Computed values

With SG4, we obtain for WSbBi (I4/mmm) (+1.6% [001] uniaxial strain, lateral dimensions fixed) a density of states within about 0.2 eV of the Fermi level of 0.450 states/eV per atom.
Calculations on Fe2AlSi (Fm-3m) with OFR2 yield a calculated band gap of 0.00 eV.
With WC, we obtain for AlB2-type HfB2 (P6/mmm) a density of states within about 0.2 eV of the Fermi level of 0.104 states/eV per atom.
With HSE, we obtain for TaCs3Se4 (I-42m) an electron effective mass of 0.86 electron masses.
Calculations on Mo2NbSe4Te2 (P3m1) with rev-vdW-DF2 yield a formation energy of -0.58 eV per atom.
Calculations on AlGaInSb3 (P1) (Cm configuration) with r²SCAN (remark: doubtful: the cells may differ in a second way, such as a distortion that only some of them made, so their differences needn't come from the stated change) yield a density of states within about 0.4 eV of the Fermi level of 0.424 states/eV per atom.
With SevenNet-0 (machine-learned potential), we obtain for Ag2PtMg3 (P4/mmm) a volume of 17.9 Å³ per atom.
Calculations on BiInAu2 (Pmmm) with r²SCAN yield a density of states within about 0.2 eV of the Fermi level of 0.410 states/eV per atom and a mean Fermi velocity of 10.91 10⁵ m/s.
Calculations on SnPd2U2 (P4/mbm) with GGA-PBEsol yield a volume of 21.1 Å³ per atom.
Calculations on A-type Y2O3 (P-3m1) with sX-LDA yield a calculated smallest direct gap of 6.148 eV, a shear modulus (Hill average) of 61.95 GPa, a Young's modulus (Hill average) of 166.2 GPa, an elastic constant C11 of 303.1 GPa, an elastic constant C12 of 175.3 GPa and an elastic constant C13 of 117.1 GPa. As measured, Y2O3 (Ia-3) has a band gap of 5.6 eV (approximate), a shear modulus of 66.3 GPa (single crystal, 295 K, Brillouin spectroscopy) and a Young's modulus of 175 GPa (298 K).
Calculations on In5GaN5As (Cm) (+1% biaxial strain in the (001) plane) with PET-MAD-S 1.6 (machine-learned potential) yield an energy relative to the unstrained cell of 1.857 meV/atom and a mean in-plane stress, positive in tension of 1.777 GPa.
With EAM (force field), we obtain for Pt6TaTi5 (Cmmm) a shear modulus (Hill average) of 27.41 GPa, a Young's modulus (Hill average) of 77.41 GPa, a Poisson's ratio (Hill average) of 0.412, a longitudinal speed of sound in a polycrystal of 3.677 km/s, a transverse speed of sound in a polycrystal of 1.422 km/s and an elastic Debye temperature of 189.6 K.
With PET-OMat-S (machine-learned potential), we obtain for Lu3Pb7 (Cmmm) a formation energy of -0.24 eV per atom.
Calculations on HfTiMo2N2 (Pm) with r²SCAN yield a density of states within about 0.2 eV of the Fermi level of 0.425 states/eV per atom.
Calculations on Ga2CuAu4Mn (P4/mmm) with GGA-PBEsol (remark: not the ground state) yield a formation energy of -0.10 eV per atom.
With HSE, we obtain for zinc blende Si0.5Ge0.5 a density of 3.922 g/cm³ and a mean distance to the nearest neighbour of 2.401 Å.